Calculated properties

Q: What does GGA-PBE give for C₆Cr₂Sr₅ (space group R3̄m)?
A: The net magnetic moment is 0.40 μB per atom.

Task: estimate the r2SCAN+rVV10 result for B₂O₇SrTi₂ (space group R32) (uniaxial strain ε = +3% along [112̄0]).
Answer: net magnetic moment 0.17 μB per atom

Q: What does PBE+U give for CaMnSi3O8 (space group Pc)?
A: The net magnetic moment is 0.39 μB per atom.

Task: estimate the optB86b-vdW result for KCrO2 (space group C2/m).
Answer: net magnetic moment 0.00 μB per atom

Q: What does rVV10 give for SnReS3Se (space group P3m1) (at 1 GPa)?
A: The net magnetic moment is 0.14 μB per atom.

Q: What does GGA-PBEsol give for Cu₂PtRh (space group P3m1)?
A: The net magnetic moment is 0.10 μB per atom.

Q: What does LAK give for Ir₂O₈RuTa (space group Cmm2)?
A: The net magnetic moment is 0.08 μB per atom.

Q: What does MS2 give for LaFeO3 (space group Pm-3m) (on the lattice of SrFeO3)?
A: The net magnetic moment is 0.20 μB per atom.
As measured, unstrained LaFeO3 (orthorhombic perovskite, Pnma) has a saturation moment per atom of 0.0088 μB (single crystal, in a saturating field, weak ferromagnetic moment of canted antiferromagnet).

Q: What does GGA-PBEsol give for O₃RuSr (space group Imma) (-3% isotropic strain within the (001) plane)?
A: The net magnetic moment is 0.33 μB per atom.
When O3RuSr (Pnma) is measured, the net moment is 0.324 μB/atom (roughly, extrapolated to 0 K, by SQUID magnetometry, on a single crystal).

Q: What does r²SCAN give for MnP₂Ta (space group P3̄m1)?
A: The net magnetic moment is 0.63 μB per atom.

Q: What does PW91 give for CCr₂NTi₄ (space group P3̄m1)?
A: The net magnetic moment is 0.52 μB per atom.

Q: What does GGA-PBE give for CoNi₂Ru (space group Cc) (uniaxial strain ε = +2.4% along [100])?
A: The net magnetic moment is 0.77 μB per atom.